Benchmark for CuFeS2 (I-42d)

### Bulk modulus
| source | value | notes |
|---|---|---|
| r2SCAN | 83 GPa | calculated |
| experiment | 77 GPa | chalcopyrite, tetragonal, 300 K, high-pressure powder neutron diffraction |
| experiment | 69.9 GPa | chalcopyrite, tetragonal, powder, high-pressure X-ray diffraction |

### Young's modulus
| source | value | notes |
|---|---|---|
| r2SCAN | 73 GPa | calculated |
| experiment | 69.9 GPa | tetragonal chalcopyrite, ceramic, 300 K, derived from ultrasonic sound velocities |

### Formation energy
| source | value | notes |
|---|---|---|
| RPBE | -0.34 eV/atom | calculated |
| r2SCANh | -0.601 eV/atom | calculated |
| vdW-DF-cx | -0.377 eV/atom | calculated |
| B3LYP | -0.627 eV/atom | calculated |
| HSE06 | -0.585 eV/atom | calculated |
| PBEsol | -0.369 eV/atom | calculated |
| LDA | -0.361 eV/atom | calculated |
| vdW-DF3-opt2 | -0.409 eV/atom | calculated |
| HSEsol | -0.577 eV/atom | calculated |
| rVV10 | -0.406 eV/atom | calculated |
| r2SCAN | -0.539 eV/atom | calculated |
| PBE | -0.376 eV/atom | calculated |
| PBE0 | -0.59 eV/atom | calculated |
| LAK | -0.626 eV/atom | calculated |
| experiment | -190.4 kJ/mol, or -0.4933 eV/atom | formation enthalpy, tetragonal, 298 K |

### Lattice constant c
| source | value | notes |
|---|---|---|
| BEEF-vdW | 10.5 Å | calculated |
| revTPSS | 10.29 Å | calculated |
| RPBE | 10.54 Å | calculated |
| MS2 | 10.36 Å | calculated |
| HSE06 | 10.51 Å | calculated |
| optB88-vdW | 10.36 Å | calculated |
| LDA | 10.02 Å | calculated |
| PBE0 | 10.51 Å | calculated |
| PBEsol | 10.16 Å | calculated |
| vdW-DF-cx | 10.23 Å | calculated |
| r2SCAN+rVV10 | 10.35 Å | calculated |
| PBE | 10.38 Å | calculated |
| r2SCAN | 10.4 Å | calculated |
| LAK | 10.64 Å | calculated |
| experiment | 10.434 Å | chalcopyrite |

### Density
| source | value | notes |
|---|---|---|
| r2SCANh | 4.17 g/cm³ | calculated |
| r2SCAN+rVV10 | 4.29 g/cm³ | calculated |
| r2SCAN | 4.23 g/cm³ | calculated |
| HSE06 | 4.08 g/cm³ | calculated |
| PBE | 4.24 g/cm³ | calculated |
| experiment | 4.283 g/cm³ | chalcopyrite |

### Transverse speed of sound
| source | value | notes |
|---|---|---|
| rVV10 | 2.35 km/s | calculated |
| PBE+U | 2.16 km/s | calculated |
| RPBE | 2.41 km/s | calculated |
| LDA | 2.07 km/s | calculated |
| BLYP | 2.54 km/s | calculated |
| PBEsol | 2.15 km/s | calculated |
| rev-vdW-DF2 | 2.23 km/s | calculated |
| AM05 | 2.21 km/s | calculated |
| revTPSS | 2.14 km/s | calculated |
| MS2 | 2.38 km/s | calculated |
| vdW-DF-cx | 2.14 km/s | calculated |
| PBE | 2.34 km/s | calculated |
| r2SCAN | 2.52 km/s | calculated |
| r2SCAN+D4 | 2.48 km/s | calculated |
| experiment | 2.536 km/s | tetragonal chalcopyrite, ceramic, 300 K, ultrasonic 5 MHz transducer |

### Band gap
| source | value | notes |
|---|---|---|
| CAM-B3LYP, on the r2SCAN structure | 4.26 eV | calculated |
| TASK, on the r2SCAN structure | 0.74 eV | calculated |
| mBJ | 0.69 eV | calculated |
| PBEsol | 0.00 eV | calculated |
| r2SCAN0, on the r2SCAN structure | 2.62 eV | calculated |
| HSEsol | 1.51 eV | calculated |
| PBE0 | 2.30 eV | calculated |
| HSE06 | 1.58 eV | calculated |
| r2SCAN+rVV10 | 0.47 eV | calculated |
| HLE17, on the r2SCAN structure | 0.59 eV | calculated |
| PBE | 0.00 eV | calculated |
| r2SCAN0 | 2.64 eV | calculated |
| BEEF-vdW | 0.13 eV | calculated |
| LAK, on the r2SCAN structure | 0.65 eV | calculated |
| experiment | 0.53 eV | chalcopyrite |

### Mean speed of sound
| source | value | notes |
|---|---|---|
| r2SCAN | 2.84 km/s | calculated |
| experiment | 2.831 km/s | polycrystal, 97% dense, ultrasonic |

### Lattice thermal conductivity at 300 K
| source | value | notes |
|---|---|---|
| r2SCAN | 12 W/(m K) | calculated |
| experiment | 0.065 W/(cm K), or 6.5 W/(m K) | thermal conductivity, chalcopyrite |
| experiment | 8.5 W/(m K) | thermal conductivity, chalcopyrite, 298 K |
| experiment | 8.42 W/(m K) | thermal conductivity, 298 K, lattice part |

### Shear modulus
| source | value | notes |
|---|---|---|
| r2SCAN | 27 GPa | calculated |
| experiment | 26.94 GPa | tetragonal chalcopyrite, ceramic, 300 K, derived from ultrasonic sound velocities |